{"compound": "Ga2AlB2N5", "space_group": "Cm, #8", "method": "DFT-HSE06", "computed minimum direct energy gap [eV]": 3.808}
{"compound": "GaAl3N4", "space_group": "R3m, #160", "observed": "Al0.75Ga0.25N (alloy, wurtzite, P63mc): band gap 5.25 eV (film, 300 K, deep-UV photoluminescence)", "method": "evGW0@PBEsol", "computed minimum direct energy gap [eV]": 4.741}
{"compound": "cuprite Cu2O", "observed": "band gap 2.17 eV", "method": "HISS", "computed minimum direct energy gap [eV]": 2.795}
{"compound": "TiSiC2", "space_group": "P-4m2, #115", "system": "at 5 GPa", "method": "TPSSh", "computed minimum direct energy gap [eV]": 1.217}
{"compound": "Ba2RhVO6", "space_group": "Fm-3m", "method": "DFT-HSE06", "computed minimum direct energy gap [eV]": 1.871, "G_H [GPa]": 96.45, "VRH Young's modulus [GPa]": 246.2, "c11 [GPa]": 293.1, "c12 [GPa]": 128.6, "c44 [GPa]": 107.3}
{"compound": "AgZn2GaSe4", "space_group": "I-42m, #121", "system": "uniaxially strained by +1.2% along [110]", "method": "DFT-PBEsol", "computed minimum direct energy gap [eV]": 0.660}
{"compound": "Sn2GeSi", "space_group": "P-4m2, #115", "system": "-1.5% biaxial (001) strain at constant perpendicular cell length", "method": "TASK", "computed minimum direct energy gap [eV]": 0.865}
{"compound": "Ga3AlAsSb3", "space_group": "Pmm2, #25", "system": "-1.2% biaxial strain parallel to (100)", "method": "DFT-HSE06", "computed minimum direct energy gap [eV]": 1.099, "E_strained − E_unstrained [meV atom⁻¹]": 2.955, "average in-plane stress (tensile positive) [GPa]": -1.476}